Calculated properties

AlFeO3 (No. 155) by rigid-ion Morse (force field) => isotropic shear modulus μ (Hill approximation) 126.8 GPa, modulus of elasticity (Hill average) 325.8 GPa, Poisson's ratio (Hill) 0.285, longitudinal acoustic velocity (polycrystalline average) 9.286 km s⁻¹, transverse wave speed cT in a polycrystalline solid 5.091 km s⁻¹, elastic-constant Debye temperature TD 815.9 K
Ga5InN6 (No. 8), under biaxial strain of -1.5% in the (001) plane, other dimensions fixed by GFN1-xTB (tight binding) => E_strain 4.306 meV atom⁻¹, ⟨σ∥⟩ (tension positive) -3.488 GPa
Al2Cu (P-3m1) by r²SCAN => DOS within ~0.2 eV of EF 0.230 states/eV per atom, average band velocity magnitude at EF 10.42 10⁵ m/s
Ba2NbO6Zr (No. 123) by AM05 => density of states at the Fermi level 0.215 states/eV per atom
GeHfO4 (Cmmm) by r²SCAN => formation energy from the elements -2.80 eV per atom
Cd2P2Sr (No. 164), P = 6 GPa by DFT-LDA => theoretical energy band gap 0.95 eV [expt.: Cd2P2Sr (P-3m1): band gap = 1.29 eV (a direct gap, at 298 K, by photoluminescence, on a powder)]
Tl3AsSe2S (Cm) by r²SCAN (remark: without LO-TO splitting) => top zone-centre optical mode 342 cm^-1
Li8SnO6 (P63cm) by r²SCAN => compression modulus 76 GPa
AlCu2Ni (No. 10), ε_biax = +1% in the (001) plane by GGA-PBE => a-axis length 4.271 Å, cell length b 2.757 Å, cell length c 4.339 Å, crystal density 7.175 g/cm³, mean nearest-neighbour (NN) spacing 2.542 Å, minimum first-shell distance around Ni 2.542 Å
Na2LiS3 (Amm2), +2% biaxial strain in the (001) plane by SevenNet-l3i5 (machine-learned potential) => E_strain 2.504 meV atom⁻¹, ⟨σ∥⟩ (tension positive) 0.921 GPa
AsB3NP (No. 156) by HSEsol => theoretical energy band gap 1.11 eV
Ag3VO4 (silver orthovanadate) (No. 15), under biaxial strain of -2.25% in the (001) plane, other dimensions fixed by r²SCAN (remark: without LO-TO splitting) => top zone-centre optical mode 833 cm^-1 [expt.: unstrained Ag3VO4 (C2/c): highest zone-centre phonon = 822 cm⁻¹ (powder, 295 K, Raman spectroscopy)]
NaCl-type mercuric sulfide by revPBE => cell volume per atom 21.5 Å3/atom [expt.: HgS (F-43m): volume = 25.05 Å³/atom (diffraction)]
CaInP2Rb (No. 115), ε_biax = +2.4% in the (001) plane by MACE-MPA-0 (machine-learned potential) => wavenumber of the lowest-lying optical phonon at the Brillouin zone centre (negative if imaginary) 35.85 cm^-1
alpha-Ga2O3 (R-3c), +2% uniaxial strain along [0001] by DFT-LDA => direction-averaged hole mass mh (harmonic mean) 1.273 mₑ
O3-type sodium chromium disulfide (No. 166) by MACE-MPA-0 (machine-learned potential) (remark: without LO-TO splitting) => top zone-centre optical mode 300 cm^-1
CsCuCoF6 (Imma) by PBE+U => highest spin moment of any atom 3.150 Bohr magnetons
cubic SrRuO3 (Pm-3m) by GGA-PBEsol (remark: doubtful) => formation energy from the elements -1.85 eV per atom
Cd3Se2SnTe2 (No. 12), ε_biax = +1% in the (001) plane by PET-OMAD-S (machine-learned potential) => E_strain 1.463 meV atom⁻¹, ⟨σ∥⟩ (tension positive) 0.915 GPa
AlInMgO4 (No. 74), ε_[001] = +1%, uniaxial by GGA-PBEsol => theoretical direct gap Eg,dir 2.642 eV
ZrO2 (P42/nmc) by SevenNet-0 (machine-learned potential) => elastic stiffness c44 5.32 GPa, Poisson's ratio (Hill) 0.381, longitudinal acoustic velocity (polycrystalline average) 5.925 km s⁻¹, transverse wave speed cT in a polycrystalline solid 2.595 km s⁻¹, elastic-constant Debye temperature TD 383.7 K [expt.: Poisson's ratio = 0.32 (tetragonal, ceramic); ZrO2 (phase not stated): longitudinal speed of sound = 7020 m/s (ceramic, sample density 5.70 g/cm3), transverse speed of sound = 3660 m/s, or 3.66 km/s (ceramic, sample density 5.70 g/cm3)]
Ga2SeS (P-3m1), P-3m1 order with 17% unlike pairs by rev-vdW-DF2 (remark: doubtful: it includes the strain energy of another functional's geometry) => energy relative to the ordered P-6m2 structure 0.131 meV atom⁻¹
brunogeierite (Fe2GeO4) by GGA-PBE => DOS within ~0.4 eV of EF 0.483 states/eV per atom, spin polarization near the Fermi level -98.65 %, highest spin moment of any atom 3.412 Bohr magnetons [expt.: ordered moment = 3 μB (for Fe, give or take 0.1, in a non-coplanar order with six propagation vectors, by neutron diffraction, on a single crystal)]
Al3P2As (P3m1), -0.5% uniaxial strain along [0001] by PBE+D3(BJ) => E_strain 0.240 meV atom⁻¹, axial stress under uniaxial loading (tensile positive) -0.731 GPa
Fe7CoPdNi5 (P4mm) by GGA-PBEsol (remark: doubtful) => formation energy from the elements -0.02 eV per atom
LuO8Ta2Y (No. 5), ε_biax = -1.2% in the (001) plane by GGA-PBE => effective mass of electrons 1.48 mₑ
Mo10Ge3Si3 (Fmm2), -2.4% uniaxial strain along [100] by PBE+D2 => DOS within ~0.4 eV of EF 0.667 states/eV per atom
HfO6Pb2Zr (No. 99) by HSE06@PBE => theoretical energy band gap 3.22 eV
Ge4SSe2Te (No. 6), ε_biax = +2% in the (001) plane by GGA-PBEsol => direction-averaged hole mass mh (harmonic mean) 0.468 mₑ
Cd3Cu2MgO6 (No. 157) by PET-OMat-S (machine-learned potential) => cell volume per atom 14.4 Å3/atom
MoReS4 (P-6m2) by r²SCAN (remark: doubtful: a missing or small moment may come from starting with too little spin, or none) => DOS within ~0.2 eV of EF 0.557 states/eV per atom
Cd2Te3Zn (No. 8), ε_[001] = -0.5%, uniaxial by GGA-PBE => cell volume per atom 33.9 Å3/atom